First-principles data

formula, symmetry, system, method, remark, result, experiment
CoNi₃Pt₂, "Pmmm, orthorhombic", 4 GPa, PBEsol+DMFT, -, calculated VBM–CBM gap 0.0 eV, -
AuNb, "P4/mmm, tetragonal", -, optB88-vdW, -, V/N 18 Å^3/atom, -
Co5Zn3, Cmmm, -, PBEsol+SOC, -, net magnetic moment μ 0.8 μ_B/atom, -
BPt₄Si, "C2/m, monoclinic", -, RPA@r²SCAN, -, formation energy -0.4 eV/atom, -
tetragonal O₃W, "P4/nmm, tetragonal", shear strain of +6.75% between the [100] and [001] directions, MACE-MPA-0 (machine-learned potential), -, E_strained − E_unstrained 12.49 meV atom⁻¹; τ_shear 4.071 GPa, -
CuIn₄Y₅, "P4/mmm, tetragonal", -, BLYP, -, electronic density of states near the Fermi level (within about 0.2 eV) 0.702 states/eV per atom, -
PtSnMoSe6, P3m1, -, vdW-DF-C09, doubtful: it includes the strain energy of another functional's geometry, formation energy -0.3 eV/atom, -
C₈H₆Br₄, "P1̄, triclinic", -, r²SCAN+D4, -, V/N 15 Å^3/atom, "volume = 14.70 Å³/atom (100 K, diffraction)"
SrCa3Cu4, P3m1, +1% uniaxial strain along [1-100], HSEsol, -, calculated VBM–CBM gap 0.0 eV, -
TaHf7, I4/mmm, -, HSE06, -, calculated VBM–CBM gap 0.0 eV, -
Mg₂PbSe₂Te, "Immm, orthorhombic", -, r2SCAN, -, density 5.789 g/cc; average distance from each atom to its closest neighbor 2.787 angstrom; a-axis length 4.070 angstrom; b lattice parameter 6.128 angstrom; lattice parameter c 12.45 angstrom; avg. NN distance at the Mg site (6 neighbors) 2.914 angstrom, -
WMo2Pt, Amm2, -, BEEF-vdW, -, V/N 16 Å^3/atom, -
BNPbPd, "P4/nmm, tetragonal", -, r2SCAN, -, formation energy -0.1 eV/atom, -
güggenite (Cu₂MgO₃), -, -, PBEsol, -, electronic density of states near the Fermi level (within about 0.4 eV) 0.359 states/eV per atom, -
HgMg2S2Se, P3m1, -, LDA, -, hole conductivity effective mass (directional harmonic mean) 0.247 mₑ, -
Ge₃Mo₄W, "I4/mcm, tetragonal", -, PBEsol, -, V/N 15 Å^3/atom, -
ScSiSm, "I4/mmm, tetragonal", -, r2SCAN, -, electronic density of states near the Fermi level (within about 0.2 eV) 1.507 states/eV per atom; spin polarisation of the electronic states near the Fermi level 85.88 %; maximum spin magnetic moment on a single atom 5.380 μ_B, -
AuPt₉Sn₂, "P4/mmm, tetragonal", under biaxial strain of +3% in the (001) plane, PET-OMat-S (machine-learned potential), -, E_strained − E_unstrained 10.08 meV atom⁻¹; mean in-plane stress (negative in compression) 3.085 GPa, -
C18H10Te4, P-1, at 4.5 GPa, PET-OMat-S+D3(BJ) (machine-learned potential), without LO-TO splitting, highest-frequency Γ mode without LO–TO splitting 3226 cm-1, -
AcLi₂NaSb₂, "P3̄m1, trigonal", -, PET-OMat-S (machine-learned potential), without LO-TO splitting, highest-frequency Γ mode without LO–TO splitting 319 cm-1, -
LuSbO3, R3m, -, PBEsol+D3(BJ), -, transverse acoustic velocity v_T in polycrystalline form 2.043 km s⁻¹; Θ_D (elastic) 270.6 K, -
Co₂FeSn, "P4/mmm, tetragonal", under biaxial strain of -0.8% in the (001) plane, MACE-MPA-0 (machine-learned potential), -, V/N 13 Å^3/atom, -
Hf₂Ta₃W₃, "Immm, orthorhombic", -, PBEsol, -, formation energy 0.0 eV/atom, -
ordered Hg₀.₅Zn₀.₅SnSb₂, "Aem2, orthorhombic", -, PBEsol, -, V/N 33 Å^3/atom, -